Computed values

| crystal | space group | experiment | theory | V/N [Å^3/atom] |
|---|---|---|---|---|
| Mo₈P₅ | Pm | volume = 14.29 Å³/atom (diffraction) | GGA-PBE | 14 |
| tellurium dioxide | I-42d | TeO2 (P41212): volume = 14.70 Å³/atom (diffraction) | r²SCAN+D4 | 14 |
| Lu3InN4 | Pm-3m | - | r²SCAN | 13 |
| AuFe₂F₃ | C2 | - | r²SCAN+U | 20 |
| CoMnY | I4₁md | - | r²SCAN | 18 |
| V₄O₁₁P₂ | P-1 | - | r²SCAN+rVV10 | 10 |
| FeMnCu₃S₄ | I-42m | - | r²SCAN | 17 |
| CuNaS | P6₃/mmc | - | r²SCAN+rVV10 | 17 |
| MoAuK₂F₆ | P-3m1 | - | r²SCAN+U | 19 |
| orthorhombic PdSe2 | Pbca | volume = 21.20 Å³/atom (diffraction) | r²SCAN+rVV10 | 22 |
| LaNaOS | P4/nmm | - | r²SCANh | 20 |
| lithium hydrogen sulfide | C2 | LiHS (Ama2): volume = 15.90 Å³/atom (diffraction) | r²SCAN | 16 |
| defect chalcopyrite zinc gallium selenide | - | - | r²SCANh | 24 |
| sodium tetrafluoroferrate | C2 | NaFeF4 (P21/c): volume = 12.99 Å³/atom (diffraction) | r²SCAN+rVV10 | 12 |
| strontium fluorosilicate | Fm-3m | - | PBE0 | 17 |
| LBO (lithium triborate) | Pna2₁ | volume = 9.02 Å³/atom (148 K, diffraction) | r²SCAN+rVV10 | 9 |
| Na2Cu5S5 | R3m | - | r²SCAN | 17 |
| Fe8B12O29 | P-43m | - | r²SCAN+U | 9 |
| Cu3Be2B2S7 | C2 | - | GGA-PBE | 15 |
| MgB₂C₂ | P-3m1 | - | r²SCANh | 7 |
| BiXeBr₃ | I4₁32 | - | r²SCAN+rVV10 | 39 |
| WTa₃Se₄S₄ | R3m | - | r²SCAN+rVV10 | 21 |
| Cs2AgVCl6 | P-3m1 | - | r²SCAN+rVV10 | 28 |
| Fe₂RbSbO₅ | P2/c | - | r²SCAN+U | 15 |
| 6H-FeBaO₂F | - | - | r²SCAN+rVV10 | 13 |
| Li2ZnB2O5 | C2221 | - | r²SCAN | 8 |
| BeCoLaSi₂ | I-4m2 | - | r²SCAN | 16 |
| PtCs₆I₂ | Fm-3m | - | GGA-PBE | 66 |
| GdRu3B2 | P6/mmm | volume = 13.17 Å³/atom (diffraction) | r²SCAN | 13 |
| hexagonal antiperovskite Ba₃SbN | - | - | HSE | 33 |
| CsCl-type thallous bromide | - | volume = 31.52 Å³/atom (diffraction) | GGA-PBE | 33 |
| ZrLiSb | P4/nmm | - | r²SCAN | 24 |